crystal & space group & case & experiment & functional & remark & result \\
\hline
InGaSb$_{2}$Te$_{6}$ & - & freestanding sheet & - & PBEsol & - & mean nearest-neighbour (NN) spacing 2.861 Å; z$_{max}$ − z$_{min}$ of the atomic positions 7.179 Å; a-axis lattice constant 4.139 Å; lattice parameter b 7.316 Å; average of the 6 shortest interatomic distances from the Ga site 2.935 Å \\
clausthalite (lead selenide) & - & - & volume = 28.71 Å³/atom (diffraction) & PET-OMAD-S (machine-learned potential) & - & atomic volume 28.4 A^3/atom \\
orthorhombic chromium sulfide bromide (CrSBr) & Pmmn & uniaxial strain ∥ [001]: +1.6%, transverse dimensions constant & unstrained CrSBr (orthorhombic FeOCl-type, Pmmn): ordered moment = 3.09 μB (for Cr, 1.8 K, neutron powder diffraction) & rSCAN & - & maximum atom-resolved spin moment 2.878 μB \\
hexagonal strontium manganite & P6$_{3}$/mmc & - & SrMnO3 (4H hexagonal perovskite, P63/mmc): band gap = 2.5 eV (film, UV-Vis transmission) & HSE03 & not the ground state & theoretical VBM–CBM gap 2.26 eV \\
SnO & - & sheet, +1.2% biaxial strain in its plane & - & r2SCAN & - & E$_{vac}$ − E$_{CBM}$ 2.30 eV \\
cubic SnMg$_{4}$SiO$_{8}$ & F$\bar{4}$3m & ε$_{biax}$ = +3% in the (001) plane & - & PBE & - & ρ$_{calc}$ 3.991 g/cm3; mean nearest-neighbour (NN) spacing 1.893 Å; shortest Sn–neighbor distance in the first coordination shell 1.976 Å; longest Sn bond length in the first coordination shell 1.976 Å; ε$_{⊥}$ (normal to the (001) plane) -2.699 % \\
hexagonal In$_{6}$Fe$_{6}$Mg & P6/mmm & - & - & PBE & - & atomic volume 17.3 A^3/atom \\
1T-TiSSe & - & - & - & LDA & - & density of states within about 0.2 eV of the Fermi energy 0.245 states/eV per atom; mean Fermi velocity ⟨v$_{F}$⟩ 3.546 10⁵ m/s \\
SnSiO4 & I41md & - & - & TPSS & - & orientationally averaged effective hole mass (harmonic average) 1.335 m_0 \\
monoclinic V$_{3}$Nb$_{2}$Ta$_{2}$N$_{7}$ & C2/m & - & - & PBEsol & - & atomic volume 9.7 A^3/atom \\
Ta2NbSi3C6 & P3m1 & - & - & PBE & - & ρ$_{calc}$ 6.819 g/cm3; mean nearest-neighbour (NN) spacing 1.969 Å; a-axis lattice constant 3.232 Å; cell parameter along the c axis 16.45 Å; average of the 4 shortest interatomic distances from the Nb site 2.074 Å \\
orthorhombic HgNiLaSi & Cmmm & ε$_{biax}$ = -1% in the (001) plane & - & PBE & - & density of states within about 0.2 eV of the Fermi energy 0.669 states/eV per atom; strain-induced change in total energy 2.007 meV atom⁻¹; direction-averaged in-plane stress σ$_{ip}$ (positive for tension) -1.599 GPa \\